Simulation summary

dibismuth tritelluride (space group R-3m), ultrathin sheet, 3 layers
functional: PBE+D3(BJ)
calculated band gap: 0.47 eV
measured: Bi2Te3 (rhombohedral tetradymite, R-3m): band gap 0.14 eV (film, 10 layers, 300 K, ARPES)

Au2O4Sr (space group I4_1/a)
functional: PBE+D3
calculated band gap: 1.54 eV

sphalerite-type cadmium(II) telluride, (1 1 0) slab, 4.7 Å film
functional: LAK
calculated band gap: 2.23 eV
measured: bulk CdTe (F-43m): band gap 1.44 eV

MgZnGe2O6 (space group R3)
functional: GGA-PBE
calculated band gap: 2.77 eV

ScInGa2O6 (space group R3)
functional: DFT-LDA
calculated band gap: 2.50 eV

zirconium chloride (space group P2/c)
functional: HSE06@PBE
calculated band gap: 5.18 eV

Ge2Si (space group I4/mmm), ultrathin sheet, 4 layers
functional: rev-vdW-DF2
calculated band gap: 0.00 eV

ordered Hf0.8Zr0.2N (space group Immm), (0 1 0) slab, 9.0 Å film
functional: optB88-vdW
calculated band gap: 0.00 eV

GaAlO3 (space group R-3)
functional: HSE06@PBE
calculated band gap: 5.87 eV
measured: GaAlO3 (alloy, R-3c): band gap 6.45 eV (film, XPS energy-loss onset)

Pd6SiGe2 (space group P-6)
functional: LDA (VWN)
calculated band gap: 0.00 eV

zirconium nitride fluoride (space group P2_1/c)
functional: HSE06@PBE
calculated band gap: 3.57 eV

MgO4Sn3 (space group Amm2)
functional: PBEsol+D3
calculated band gap: 0.71 eV